PBEsol run on Ga₂AlAs₃ (space group Cm, monoclinic) finished: total energy with respect to the Cm configuration with 50% unlike-atom pairs = -0.812 meV/atom
SevenNet-l3i5 (machine-learned potential) run on HfTaCSn (space group P3m1, trigonal) finished: volume per atom = 19.5 Å3/atom
MACE-MPA-0 (machine-learned potential) run on LiAlTi₂O₆ (space group Pmm2, orthorhombic) (remark: doubtful: it relaxed to a cell whose proportions differ from the given one's by over 8%) finished: volume per atom = 14.0 Å3/atom
MACE-MPA-0 (machine-learned potential) run on Sc₂LuAlO₆ (space group R3, rhombohedral) finished: elastic tensor component C44 = 87.88 GPa, Poisson's ratio (Hill) = 0.294, v_L (polycrystal) = 7.237 km s⁻¹, transverse acoustic velocity v_T in polycrystalline form = 3.909 km s⁻¹, Θ_D (elastic) = 575.3 K
PBE0 run on In2PSb (space group P-4m2) finished: computed direct gap E_g,dir = 0.939 eV
MACE-MPA-0 (machine-learned potential) run on SnSi₄Ge₅ (space group R3m, rhombohedral) finished: polycrystalline shear modulus in the Voigt-Reuss-Hill approximation = 34.11 GPa, Hill Young's modulus E_H = 87.83 GPa, elastic tensor component C11 = 117.7 GPa, elastic tensor component C12 = 44.40 GPa, elastic tensor component C13 = 41.92 GPa, elastic tensor component C33 = 128.2 GPa
r²SCAN run on AgCuRu2 (space group Pmmm) finished: electronic density of states near the Fermi level (within about 0.2 eV) = 1.145 states/eV per atom, mean carrier speed at the Fermi energy = 3.487 10⁵ m/s
PBEsol run on ZrN (zirconium nitride) (space group P6₃/mmc, hexagonal), (0001) in-plane biaxial strain of +3% finished: strain perpendicular to the (0001) plane = -1.219 %
PET-MAD-S 1.6+D3(BJ) (machine-learned potential) run on WZ gallium arsenide finished: volume per atom = 22.5 Å3/atom; vs lab value: GaAs (F-43m): volume = 22.59 Å³/atom (diffraction)
PBEsol run on TaO₂ (tantalum dioxide), freestanding sheet finished: electronic density of states near the Fermi level (within about 0.2 eV) = 0.687 states/eV per atom
PBE run on β-manganese dioxide, under an applied pressure of 5 GPa finished: length of lattice vector a = 4.430 Å, lattice parameter c = 2.881 Å, ρ = 5.107 g/cm3, nearest-neighbor distance averaged over all atoms = 1.889 Å, mean distance d_avg of the 6 nearest atoms from the Mn site = 1.896 Å; vs lab value: MnO2 (pyrolusite, P42/mnm) at ambient pressure: a = 4.418 Å (natural mineral from Java, X-ray diffraction); MnO2 (β, P42/mnm) at ambient pressure: density = 5.03 g/cm³
rSCAN run on Al₅BN₆ (space group P3m1, trigonal) finished: hole conductivity effective mass (directional harmonic mean) = 0.780 mₑ
LAK run on Re₂Ag (space group Fmmm, orthorhombic) (remark: doubtful: it includes the strain energy of another functional's geometry) finished: E_f = 0.49 eV per atom
PBEsol run on B2 rhodium aluminide, under an applied pressure of 15 GPa finished: computed energy band gap = 0.00 eV
PBEsol run on InAlSb₂ (space group Cm, monoclinic) finished: length of lattice vector a = 16.63 Å, cell parameter along the b axis = 4.473 Å, lattice parameter c = 10.67 Å, ρ = 5.028 g/cm3, nearest-neighbor distance averaged over all atoms = 2.706 Å, lattice angle β of the conventional cell = 105.9 °
PBE run on AgGaSSe (space group P1, triclinic), P1 site ordering, fraction of unlike pairs = 67% finished: ρ = 4.994 g/cm3, nearest-neighbor distance averaged over all atoms = 2.420 Å
PBE+D3(BJ) run on CuPt-ordered InGaAs2 (space group R3m), +3% biaxial strain in the (0001) plane finished: ΔE vs. the undeformed cell = 17.08 meV/atom, average in-plane stress (tensile positive) = 3.388 GPa
PBE run on TiSTe, freestanding sheet (remark: doubtful) finished: electronic density of states near the Fermi level (within about 0.2 eV) = 0.353 states/eV per atom
MACE-MPA-0 (machine-learned potential) run on Ti₂MoNi (space group P4/mmm, tetragonal) finished: volume per atom = 14.8 Å3/atom
PBE run on In₆SbAs₅ (space group P3m1, trigonal) finished: E_f = -0.22 eV per atom
PET-OMAD-S+D3(BJ) (machine-learned potential) run on NbN (niobium nitride) (space group I4₁md, tetragonal) (remark: without LO-TO splitting) finished: maximum zone-center phonon frequency (no LO-TO splitting) = 548 cm-1
PET-OMAD-S (machine-learned potential) run on B₃AlN₂Sb₂ (space group Pmm2, orthorhombic) finished: lowest optical-branch frequency at the BZ center (negative for an imaginary mode) = 47.67 cm-1
optB88-vdW run on Zr4S5TeSe2 (space group Cm) (remark: doubtful: the gap is so narrow that the bands may be crossed or inverted) finished: computed direct gap E_g,dir = 0.055 eV
PBE run on SrLaZnNbO6 (space group F-43m) finished: E_f = -2.69 eV per atom
r²SCAN run on Ag₂Cu₃InSn₂ (space group Pm, monoclinic) finished: minimum first-shell distance around In = 2.746 Å, d_max from In to its first coordination shell = 2.916 Å
WC run on WS₂ (tungsten disulfide), freestanding sheet, uniaxial strain of +1.5% parallel to the shortest primitive vector finished: electron affinity χ = 3.93 eV
PBE run on LiAuS (space group Fddd, orthorhombic) finished: computed direct gap E_g,dir = 1.560 eV
LDA run on Fe₃Co₂Pd₅ (space group C2/m, monoclinic), biaxially strained by +1.6% in the (100) plane, cell otherwise fixed finished: electronic density of states near the Fermi level (within about 0.2 eV) = 1.052 states/eV per atom, spin polarisation in the vicinity of the Fermi level = -72.79 %, highest spin moment of any atom = 2.998 μ_B
WC run on ScGa₂AlN₄ (space group P3m1, trigonal), under an applied pressure of 16 GPa finished: volume per atom = 11.2 Å3/atom
WC run on NaAgPdH4 (space group P42/mmc) (remark: doubtful: it includes the strain energy of another functional's geometry) finished: configurational energy (I4̄m2 ordering taken as zero) = 2.710 meV/atom
PBE run on SnReS4, sheet (remark: doubtful) finished: electronic density of states near the Fermi level (within about 0.2 eV) = 0.165 states/eV per atom
HSE06@PBE run on Sb2AsPS8, sheet finished: electron affinity χ = 4.37 eV